Calculated properties

compound, symmetry, case, functional, remark, result, experiment
Hg2In2Te, "R-3m, #166", -, HSE06 hybrid DFT, -, calculated VBM–CBM gap 0.00 eV, -
rhodochrosite (manganese carbonate), -, -, "an independent-particle absorption spectrum (r2SCAN, shifted to HSE06's gap)", -, calculated optical absorption edge minus bandgap 0.17 eV; Δn at 589 nm 0.198; n(589 nm) 1.77, "size of the birefringence = 0.21 (rhodochrosite, at 589 nm), refractive index = 1.738 (calcite type, geometric mean of ordinary (twice) and extraordinary indices)"
NaZr2AsTe2, "P-3m1, #164", -, r2SCAN meta-GGA, -, shear modulus 33 GPa; Young's modulus of elasticity 82 GPa, -
monoclinic calcium gallate, -, -, r2SCANh, without LO-TO splitting, highest phonon wavenumber at q = 0 (without LO–TO splitting) 786 cm⁻¹, -
ScPO4, Cmcm, -, r2SCAN+U, -, magnetic moment 0.00 μ_B/atom, -
hexavanadium tridecaoxide (V6O13), "C2/m, #12", -, r2SCAN+U, -, bulk modulus 177 GPa, -
Ag3PbF6, "R-3, #148", -, r2SCAN meta-GGA, -, density 6.31 g/cm3; energy relative to competing phases 69 meV atom⁻¹; cohesive energy 3.22 eV/atom, -
ScSbO3, R3m, -, r2SCAN meta-GGA, -, ε_s 11.6, -
SbTe2Se6, "P-31m, #162", -, "r2SCAN+rVV10, for the best-conducting or the mean polarisation", above a zero of ε1 at 0.52 eV that is too damped to count, energy of the lowest-lying plasmon mode for the most conducting or the mean polarization 7.73 eV, -
η-W4Ni2C, -, -, "r2SCAN, from the optical spectrum", -, Drude plasma frequency 3.66 eV, -
Nd5V2O12, "C2/m, #12", -, r2SCAN meta-GGA, 4f moments left out; the magnetic order is undecided, maximum atomic magnetic moment μ_max 0.41 μ_B; saturation magnetization 0.00 T; energy of the lowest non-ferromagnetic order relative to the ferromagnetic state -1 meV per magnetic atom, -
MgZrO3, R-3, "temperature: 900, bands: hse06, carriers: holes, doping: 19", "AMSET without the carriers' screening of phonons (r2SCAN's bands fitted to HSE06's, with spin-orbit coupling)", -, fraction of hole scattering due to polar phonons in the pure crystal at 900 K 86 %; polar optical phonon scattering rate of holes in the pure crystal at 900 K 627.8 per ps; AMSET thermopower at 900 K for 10¹⁹ cm⁻³ hole doping 678 μV/K, -
Sc5ZrCo4, "P4/mmm, #123", -, r2SCAN meta-GGA, -, magnetic moment 0.00 μ_B/atom, -
Ti8C2N3, R-3m, "double counting: following, bands: r2scan, kelvin: 600, wavelength: 5000", r2SCAN+DMFT at 600 K with no U on the anions, -, "paramagnetic gap from the DMFT optics calculation 0.0 eV; reflectivity at 5000 nm (DMFT) 85 %; DMFT-calculated linear absorption coefficient for 5000 nm light 27.1 per μm; DMFT optical spectral weight below 0.5 eV relative to band theory 95 %; α_sol (flat surface, DMFT) 46.3 %; light transmittance τ_v (metal film, thickness 10 nm, DMFT) 27 %", -
LuPdGa2, "Cmcm, #63", -, r2SCAN meta-GGA, -, E_form -0.82 eV/atom, -
Zn2VN3, Cmc21, -, Boltzmann equation in r2SCAN, -, "ratio of coherence conductivity κ_c to total lattice thermal conductivity κ_L at 300 K (BTE with the r2SCAN functional) 0.66 %; ratio of maximum to minimum directional lattice thermal conductivity at 300 K from the Boltzmann transport equation with the r2SCAN functional 1.06; lattice thermal conductivity along the least conductive direction at 300 K (BTE, r2SCAN) 27.05 W/m·K; average phonon linewidth-to-frequency ratio at 300 K from the Boltzmann transport equation with r2SCAN 1.28 %; r2SCAN BTE lattice thermal conductivity at 300 K, averaged over x, y and z 27.65 W/m·K; average lattice thermal conductivity at 300 K for a grain size of 20 nm (r2SCAN) 4.3 W/m·K", -
Ba6HfO8, "Fm-3m, #225", -, HSE06 hybrid DFT, -, calculated E_g (direct) 3.81 eV, -
Sc2PtGe, P21/m, (100) surface, r2SCAN meta-GGA, -, work function φ 3.41 eV, -
Ti3VC4, "R-3m, #166", spin-orbit: if heavy, r2SCAN meta-GGA, -, "ω_log (r2SCAN, with any SOC correction) 37.1 meV; clean-limit London penetration depth (r2SCAN, with any spin-orbit correction) 67 nm; clean-limit coherence length (r2SCAN, with any SOC correction) 159 nm; r2SCAN Fermi-surface spread of the superconducting gap Δ_k, including any spin-orbit correction 63 %; λ_ep⟨(ħω)²⟩ in r²SCAN, including any correction for spin–orbit coupling 1125 meV²", -
inverse spinel zinc orthostannate, "Imma, #74", -, r2SCAN meta-GGA, -, density 6.42 g/cm3; energy relative to competing phases 19 meV atom⁻¹; cohesive energy 4.23 eV/atom, "Zn2SnO4 (spinel, Fd-3m): density = 6.393 g/cm³ (X-ray density)"
TiCrC2, R-3m, "(10-14) surface, no spin", DFT (PBEsol), -, γ_surf 1.48 J/m², -
delafossite copper gallium oxide, "R-3m, #166", -, HSE06 hybrid DFT, -, calculated VBM–CBM gap 2.45 eV, "band gap = 2.55 eV (powder, optical absorption)"
In5P3Te3, "Cm, #8", -, r2SCAN meta-GGA, -, calculated VBM–CBM gap 0.00 eV, -
Fe2Ni5, C2/c, -, r2SCAN meta-GGA, -, bulk modulus 199 GPa, -